Computed values

DFT (PBEsol) predicts that CuPt-ordered InGaSb2 (R3m) has a ΔH_f of -0.08 eV per atom.
PBE+D3 gives Bi4S5Te (C2/m, No. 12) a ΔH_f of -0.35 eV per atom.
DFT (LDA) gives HfNbZr4Ti2Si8 (Pm) (remark: doubtful: it includes the strain energy of another functional's geometry) a ΔH_f of -0.89 eV per atom.
PET-OMat-S (machine-learned potential) predicts that a sheet of Hf2VSe6 (C2/m) (1 layer) (remark: doubtful: it includes the strain energy of another functional's geometry) has a ΔH_f of -1.08 eV per atom.
DFT (LDA) predicts that In2Bi (P-6m2, No. 187) (remark: doubtful: it includes the strain energy of another functional's geometry) has a ΔH_f of 0.03 eV per atom.
PBE+D3(BJ) gives inverse perovskite Ba3PbO (Pm-3m, No. 221) a ΔH_f of -1.45 eV per atom.
DFT (PBE) predicts that LaAl4 (I4/mmm, No. 139) has a ΔH_f of -0.36 eV per atom. When LaAl4 (β') is measured, the formation enthalpy is -176 kJ/mol, or -0.365 eV/atom.
DFT (PBE) predicts that Sc3InN4 (R-3m, No. 166) has a ΔH_f of -1.33 eV per atom.
PET-OMat-S (machine-learned potential) predicts that In4AlGaAs2Sb4 (Cm, No. 8) has a ΔH_f of -0.15 eV per atom.
DFT (PBE) predicts that In2Ga2SbP3 (R3m) has a ΔH_f of -0.23 eV per atom.
SCAN gives PtPdNi2Si4 (Pm, No. 6) (remark: doubtful: it includes the strain energy of another functional's geometry) a ΔH_f of -0.61 eV per atom.
PET-OMAD-S (machine-learned potential) predicts that an ultrathin sheet of Sn8TeS3Se4 has a ΔH_f of -0.34 eV per atom.
DFT (PBE) gives Ga5P2NAs2 (Pm, No. 6) a ΔH_f of -0.24 eV per atom.
SevenNet-l3i5 (machine-learned potential) predicts that Ga2AlAs3 (P3m1, No. 156) has a ΔH_f of -0.40 eV per atom.
SevenNet-l3i5 (machine-learned potential) predicts that romarchite (stannous oxide) (remark: doubtful: it includes the strain energy of another functional's geometry) has a ΔH_f of -1.27 eV per atom. When it is measured, the formation enthalpy is -285.8 kJ/mol (298 K, Barin thermochemical tables).
PBE+D3(BJ) predicts that a sheet of Sc2F3Br3 (R3) (1 layer) has a ΔH_f of -2.82 eV per atom.